Calculated properties

compound  space group  case  measured  functional  remark  result
Li(110)/MgAl2O4(110) stack  -  -  -  r2SCAN+rVV10  -  d_min (film–substrate) 1.82 Å; interface dipole potential step ΔV 0.312 eV
Ge/In0.4375Ga0.5625P on Zn0.5625Cd0.4375S(110)  -  -  -  HSE06 with spin–orbit coupling  this method failed a lab check: barrier for electrons  conduction band offset Ec(second layer) − Ec(first layer) 0.369 eV
Ga2Si2O7  P-1  no spin  -  r²SCAN  -  mass density 4.22 g/cm³; cohesive energy Ec 5.74 eV/atom
CdZnTe2(112) [zincblende (110)]/CuInSe2(101) heterostructure, coincidence cell 2  -  -  -  r2SCAN+rVV10 with HSE06 band edges  -  valence band offset Ev(film) − Ev(substrate) 0.0879 eV; conduction band offset Ec(film) − Ec(substrate) 0.876 eV
BaSnO3/Ba0.5Sr0.5HfO3 on BaSnO3(001)  -  -  -  a dielectric-dependent hybrid with spin–orbit coupling  -  valence band offset Ev(first layer) − Ev(second layer) -0.0721 eV; theoretical band gap of the first layer 3.03 eV; theoretical band gap of the second layer 6.00 eV
MgCu2(100)/Bi2Se3(0001) stack, coincidence cell 2  -  -  -  r2SCAN+rVV10  -  d_min (film–substrate) 2.41 Å; interface dipole potential step ΔV -1.48 eV
wurtzite CdTe  -  -  CdTe (P63mc): band gap = 1.47 eV (film, UV-Vis absorption); CdTe (wurtzite, P63mc): band gap = 1.53 eV (nanostructure, micro-photoluminescence)  HSE06  -  theoretical direct band gap 1.61 eV; theoretical energy gap including spin-orbit interaction 1.31 eV
I4/mmm Sr2TiO4(001) on I-43m Li3NbO4(100)  -  -  -  r2SCAN+rVV10  -  work of separation 1.01 J m-2; d_min (film–substrate) 2.06 Å; interface dipole potential step ΔV -2.10 eV
Pm-3m PbTiO3(100) on F-43m AlP(100)  -  -  -  r2SCAN+rVV10 with HSE06 band edges  -  valence band offset Ev(film) − Ev(substrate) -1.61 eV; conduction band offset Ec(film) − Ec(substrate) -1.17 eV
Pa-3 SrN2O6(110) on Fd-3m Si(110), fit 2  -  -  -  r2SCAN+rVV10  -  work of separation 1.06 J m-2; d_min (film–substrate) 1.59 Å; interface dipole potential step ΔV -0.991 eV
Cu host with Mg solute at T = 450 K  -  -  -  r²SCAN  -  segregation free energy at grain boundaries (ΔF_seg) -0.477 eV; grain boundary segregation energy for the lowest-energy site -0.618 eV; volume increase per atom of solute in solid solution 5.38 Å3
FeNi3(100)/tetragonal ZrO2(001) stack  -  -  -  r2SCAN+rVV10  this method failed a lab check: work of separation  work of separation 1.93 J m-2